PBEsol predicts that CrCo2Ge (P4/mmm) (+0.8% biaxial strain in the (110) plane) has a length of lattice vector a of 3.924 angstrom, a c-axis lattice parameter of 2.995 angstrom, a mass density of 8.733 g/cm3, a nearest-neighbor distance averaged over all atoms of 2.468 angstrom, a minimum first-shell coordination distance d_min of Co of 2.468 angstrom and a first-shell Co bond distance (max.) of 2.995 angstrom.
When Na2Al2As3 (P21/c) is measured, a = 13.114, b = 6.71, c = 14.448 Å (diffraction structure determination, on the paper's own axes). HSE06 gives Na₂Al₂As₃ (sodium aluminum arsenide) (P2₁/c, monoclinic) (biaxially strained by +2.4% in the (010) plane) a length of lattice vector a of 13.44 angstrom, a unit cell dimension b of 6.657 angstrom, a c-axis lattice parameter of 14.82 angstrom, a mass density of 3.254 g/cm3, a nearest-neighbor distance averaged over all atoms of 2.621 angstrom and a minimum first-shell coordination distance d_min of Al of 2.447 angstrom.
r2SCAN gives Sc5GaTe4 (I4/m) (at 1 GPa) a length of lattice vector a of 9.207 angstrom, a c-axis lattice parameter of 5.784 angstrom, a mass density of 5.452 g/cm3, a nearest-neighbor distance averaged over all atoms of 2.784 angstrom, a minimum first-shell coordination distance d_min of Ga of 2.664 angstrom and a first-shell Ga bond distance (max.) of 2.892 angstrom.
r2SCAN predicts that AgAlGeO₄ (I4̄, tetragonal) (biaxially strained by -1.2% in the (001) plane) has a length of lattice vector a of 5.026 angstrom, a c-axis lattice parameter of 23.64 angstrom, a mass density of 4.528 g/cm3, a nearest-neighbor distance averaged over all atoms of 1.810 angstrom, a minimum first-shell coordination distance d_min of Al of 1.732 angstrom and a first-shell Al bond distance (max.) of 1.786 angstrom.
r2SCAN gives Zr₄Ti₂BSb₂ (Amm2, orthorhombic) a length of lattice vector a of 3.759 angstrom, a unit cell dimension b of 12.68 angstrom, a c-axis lattice parameter of 7.308 angstrom, a mass density of 6.819 g/cm3, a nearest-neighbor distance averaged over all atoms of 2.683 angstrom and a minimum first-shell coordination distance d_min of Zr of 2.558 angstrom.
PBEsol gives Cr₅Ir intermetallic (P4/mmm, tetragonal) (P = 8 GPa) a length of lattice vector a of 2.791 angstrom, a c-axis lattice parameter of 8.755 angstrom, a mass density of 11.01 g/cm3, a nearest-neighbor distance averaged over all atoms of 2.417 angstrom, a minimum first-shell coordination distance d_min of Cr of 2.376 angstrom and a first-shell Cr bond distance (max.) of 2.791 angstrom.
r2SCAN gives V6MnCo (Cmmm) (at 2.5 GPa) a length of lattice vector a of 5.785 angstrom, a unit cell dimension b of 17.35 angstrom, a c-axis lattice parameter of 5.785 angstrom, a mass density of 7.199 g/cm3, a nearest-neighbor distance averaged over all atoms of 2.495 angstrom and a minimum first-shell coordination distance d_min of V of 2.484 angstrom.
r2SCAN predicts that MgPtNiIn intermetallic (F4̄3m, cubic) (P = 4 GPa) has a length of lattice vector a of 6.244 angstrom, a mass density of 10.72 g/cm3, a nearest-neighbor distance averaged over all atoms of 2.704 angstrom, a minimum first-shell coordination distance d_min of In of 2.704 angstrom, a first-shell In bond distance (max.) of 2.704 angstrom and a ΔV/V of -2.701 %.